Computed values

GaAlSb2 (P3m1), (11-20) biaxial strain, ε = -1.5% / GGA-PBE / softest optical mode frequency at q = 0 (negative if unstable) 37.98 cm⁻¹
Ru4AlGaO8 (F-43m) / PET-OMat-S (machine-learned potential) / softest optical mode frequency at q = 0 (negative if unstable) 150.6 cm⁻¹
Sr2HfZrO6 (I4/m), (001) biaxial strain, ε = +1.6% / GGA-PBEsol / electron band mass 0.63 m₀
MgZnO2 (Cm) / r²SCAN / cell length a 10.68 Å / cell length b 3.233 Å / unit-cell edge length c 9.077 Å / density 4.273 g/cm³ / average nearest-neighbor distance ⟨dNN⟩ 1.966 Å / interaxial angle β in the conventional cell 115.1 degrees
Cs4Si3Se3 (Fmm2) / GGA-PBEsol / heat of formation -0.50 eV/atom
MoCo2 (Fd-3m), under uniaxial strain of -0.75% in the [001] direction / GGA-PBEsol / magnetic moment 0.42 Bohr magnetons per atom
Ga6Te3Se2S, two-dimensional (2D) nanosheet / PBE0 / calculated band-gap energy 2.49 eV
SrPbTi2S6 (P4/mmm) / GGA-PBEsol / cell length a 4.706 Å / unit-cell edge length c 9.425 Å / density 4.638 g/cm³ / average nearest-neighbor distance ⟨dNN⟩ 2.547 Å
CdS (P63mc), on the lattice of CdSe / LDA (remark: without LO-TO splitting) / highest-frequency Γ mode without LO–TO splitting 253 cm⁻¹ [measured: CdS (F-43m): highest zone-centre phonon = 246 cm⁻¹ (film, 4.1 nm, 100 K, in situ resonant Raman)]
Zn4GeSiO8 (I-4) / GGA-PBE / heat of formation -1.76 eV/atom
CsK4 (C2/m), on the lattice of CsRb4 / LDA / average nearest-neighbor distance ⟨dNN⟩ 4.550 Å / average of the 14 shortest interatomic distances from the K site 5.023 Å
Al3PAs2 (P6_3mc) / GGA-PBEsol / heat of formation -0.47 eV/atom